Crystal; Symmetry; System; Theory; Remark; Result; experimental value
H4Ni3O5; C2/m; -; r2SCAN+U; -; heat of formation -1.1 eV atom⁻¹; -
Gd2O15W4; P2_1/c; interstitial F atom; DFT (r2SCAN); -; "binding energy of an extra fluorine atom to the host lattice 0.90 eV; lattice volume expansion due to a single fluorine interstitial -3.4 Å³; net spin moment change of the simulation cell after inserting one fluorine atom 1 μB"; -
Bi2Se3; R-3m; Hf replacing Bi; a hydrogen-like model (on r2SCAN+rVV10's band mass); a hydrogen-like estimate; "donor level below the CBM (HSE06) 0.00 eV; HSE06 ionization energy of the deepest defect level, measured from the nearer band edge 0.00 eV"; -
Ti4OsBi2; I4/mcm; -; DFT (r2SCAN); -; net magnetization 0.0 μB/atom; -
Al31SbN32; P-43m; -; DFT (r2SCAN); -; heat of formation -1.5 eV atom⁻¹; -
SrHf4Se8; R-3m; -; DFT (r2SCAN); -; bulk modulus B 38 GPa; -
AlCu4Dy; P-6m2; -; DFT (r2SCAN); -; heat of formation -0.3 eV atom⁻¹; -
AlCCo2Gd2; Immm; -; DFT (r2SCAN); -; bulk modulus B 109 GPa; -
O4SbTa; Pna2_1; spin-unpolarized; hybrid DFT (HSE06); -; "theoretical direct band gap 4.18 eV; ρ_calc 7.43 g/cc"; "O4SbTa (stibiotantalite, Pna21): density = 7.53 g/cm³ (calculated from X-ray cell); O4SbTa (Pna21): band gap = 3.7 eV (powder, diffuse reflectance)"
BiPtTi6 (110) surface; Pm-3; -; DFT (r2SCAN); -; work function 3.2 eV; -
ClErO3Ti; C2/m; -; hybrid DFT (HSE06); 4f levels left out; theoretical direct band gap 4.92 eV; -
C40 Ge2Nb; -; -; r2SCAN, at 300 K with vibrations; -; V(300 K) from r2SCAN with phonon contributions 16.33 Å3/atom; -
Br4LiSb; P2/m; -; hybrid DFT (HSE06); -; theoretical direct band gap 2.74 eV; -
K3Au3Tl2; Cmcm; -; DFT (r2SCAN); -; "ρ_calc 7.67 g/cc; energy above the convex hull of competing phases 11 meV atom⁻¹; cohesion energy 2.41 eV atom⁻¹; density of states at the Fermi level 0.38 per eV per atom"; -
Ge2NiZr3; Pnma; -; DFT (r2SCAN); -; "G 74 GPa; Young's modulus 187 GPa"; -
Cu2HgSSe3Si; Cm; -; r2SCAN+rVV10; -; "ρ_calc 6.08 g/cc; energy above the convex hull of competing phases 11 meV atom⁻¹; cohesion energy 3.50 eV atom⁻¹"; -
MgS3Zn2; Cmc2_1; -; r2SCAN+rVV10; -; "ρ_calc 3.41 g/cc; energy above the convex hull of competing phases 27 meV atom⁻¹; cohesion energy 3.58 eV atom⁻¹"; -
pseudobrookite-type Al2O5Ti; -; -; G0W0 from r2SCAN; -; "lowest direct E_g^QP (G0W0 from r2SCAN) 5.97 eV; minimum direct gap minus fundamental gap from G0W0 on top of r2SCAN 0.23 eV"; -
B3FeRh6 (20-1) surface; Cm; -; DFT (r2SCAN); -; E_surf 2.2 J/m2; -
CeRu2Si2; I4/mmm; -; DFT (r2SCAN); -; "maximum local magnetic moment 0.83 μB; μ_0M_s 0.13 T; magnitude of the spin polarisation P at the Fermi energy 34 %; energetic preference for ferromagnetism over the lowest-lying alternative ordering 17 meV per magnetic atom"; -
Tb4Bi3Te; I4/mmm; -; r2SCAN+rVV10; -; heat of formation -1.3 eV atom⁻¹; -
Sm2Pd5Cu5; Cmmm; (010) surface; DFT (r2SCAN); -; E_surf 1.5 J/m2; -
Ba2O3Sr; Immm; -; r2SCAN0; -; theoretical band gap 4.5 eV; -
La4O; Pm-3m; -; r2SCAN+rVV10; -; bulk modulus B 49 GPa; -
In2LaMg4; Pnnm; -; DFT (r2SCAN); -; net magnetization 0.0 μB/atom; -
MgSb2Sr2; Cmc2_1; -; r2SCAN+rVV10; -; "particle elongation (Gibbs–Wulff construction) 1.07; ⟨γ⟩_Wulff 0.74 J/m2"; -
LaMgSi; I4/mmm; -; DFT (r2SCAN); -; bulk modulus B 58 GPa; -
YAP (AlO3Y); -; neutral Al-site vacancy; DFT (r2SCAN); -; ΔM_tot per vacancy 1 μB; -
Ba2InSe4; P21/c; -; r2SCAN+rVV10; -; theoretical band gap 1.4 eV; -
Mn5O8; C2/m; -; r2SCAN+U+rVV10; -; volume per atom 10 Å3/atom; volume = 10.42 Å³/atom (diffraction)
CuGaS4Sn; I-4; -; r2SCAN+rVV10; -; bulk modulus B 48 GPa; -
GaSi; F-43m; -; DFT (r2SCAN); -; volume per atom 22 Å3/atom; -